Compound	Space group	Case	Functional	Remark	Highest optical phonon frequency at Γ [cm^-1]	measured
tetragonal WSi2	No. 139	-	GGA-PBE	without LO-TO splitting	435	WSi2 (I4/mmm): highest zone-centre phonon = 450 cm⁻¹ (film, Raman scattering)
Sc2InN3	I4/mmm	-0.5% biaxial strain in the (001) plane	GGA-PBE	without LO-TO splitting	556	-